According to PBEsol, Rh4NiCu5 in P3m1, no. 156 (biaxial ε∥ = +1%, (0001) plane) (remark: doubtful) has a net moment of 0.10 μB/atom.

According to GAM, TiVPt2Se8 in P2/m, no. 10 (lattice parameters set to ZrVPt2Se8 values) has a net moment of 0.10 μB/atom.

According to GAM, Ba4PbBr10 in I4/m, no. 87 has a mean electron mass of 1.49 m_e.

According to HSE06, YTiNO2 in I212121, no. 24 has a volume of 11.4 Å³/atom.

According to PET-MAD-S 1.6 (machine-learned potential), MgCu2SiSSe3 in Cm (+0.8% biaxial strain in the (001) plane) has an energy relative to the unstrained cell of 0.603 meV/atom and a mean in-plane stress, positive in tension of 0.563 GPa.

According to PBEsol+DMFT, V3Mn2ReCo3Pt3 in P-1, no. 2 (biaxial ε∥ = +0.75%, (100) plane) has a largest lasting moment of a d shell in the paramagnet of 1.926 μB and a largest instantaneous moment of a d shell of 2.679 μB.

According to r²SCAN+D4, selenium monosulfide in P1, no. 1 has a calculated smallest direct gap of 2.318 eV.

According to LDA, C18H12N2Se2 in P-1, no. 2 (remark: doubtful: it includes the strain energy of another functional's geometry) has an energy of formation of 0.03 eV/atom.

According to HSE06, VMoB3 in C2/m, no. 12 (remark: doubtful: it includes the strain energy of another functional's geometry) has an energy of formation of -0.66 eV/atom.

At the PBEsol level, Cd2SSe in Cccm (remark: doubtful: it relaxed to a cell whose proportions differ from the given one's by over 8%) shows a volume of 21.1 Å³/atom.

According to SCAN0, Li2C2N2SeS in Pm has a calculated smallest direct gap of 6.254 eV.

At the r2SCAN level, CrCu3 in Pmmn, no. 59 (biaxial ε∥ = -1%, (001) plane) shows a density of states within about 0.2 eV of the Fermi level of 0.440 states/eV per atom and a largest spin moment on one atom of 3.599 μB.

According to rVV10, C7H6N4Te3 in P-1, no. 2 has a lowest optical phonon at the zone centre (negative if imaginary) of 27.06 cm⁻¹.

According to WC, Mg4CuGa in I422, no. 97 (at p = 8 GPa) has a density of states within about 0.2 eV of the Fermi level of 0.348 states/eV per atom.

At the PBEsol level, Cd5ZnS4TeSe in Pm, no. 6 shows a calculated smallest direct gap of 0.318 eV.

According to HSE06, Cd6Zn2Se5Te3 in P3m1, no. 156 has a volume of 29.8 Å³/atom.

At the PBEsol level, CeGa in R-3m, no. 166 shows a mean Fermi velocity of 3.279 10⁵ m/s.

According to r2SCAN, LaMnGe in Pmmn, no. 59 (++−− spin pattern) (remark: doubtful) has an energy relative to the parallel start of -48.34 meV per Mn atom.

At the HSE06 level, Al3NAs2 in P3m1, no. 156 (remark: doubtful: it includes the strain energy of another functional's geometry) shows an energy of formation of -0.52 eV/atom.

According to PBEsol, LaRuPbSi in P21/m, no. 11 (remark: without LO-TO splitting) has a top optical phonon of 398 cm-1.

According to r2SCAN, CaCu2Al in R-3m, no. 166 has a calculated band gap of 0.00 eV.

At the HSE06 level, Ruddlesden-Popper Ba2SnO4 in I4/mmm (+1% uniaxial strain along [110]) shows a lattice constant a of 4.171 Å, a lattice constant c of 13.22 Å, a density of 6.602 g/cm³, a mean distance to the nearest neighbour of 2.228 Å, a shortest distance from Sn to its first shell of neighbours of 2.057 Å and a longest distance from Sn to its first shell of neighbours of 2.086 Å. In the lab, Ba2SnO4 (I4/mmm) shows a density of 6.4 g/cm³ (nanostructure, experimental, nanocrystalline powder, hydrostatic in toluene). In the lab, unstrained Ba2SnO4 (I4/mmm) shows a = 4.143 Å (neutron powder diffraction).

According to EAM (force field), Co4Pt5Ni in P2/m, no. 10 has a volume of 12.8 Å³/atom.

At the SG4 level, Heusler TiFe2Sn shows a volume of 13.3 Å³/atom. As measured, it has a volume of 14.01 Å³/atom (diffraction).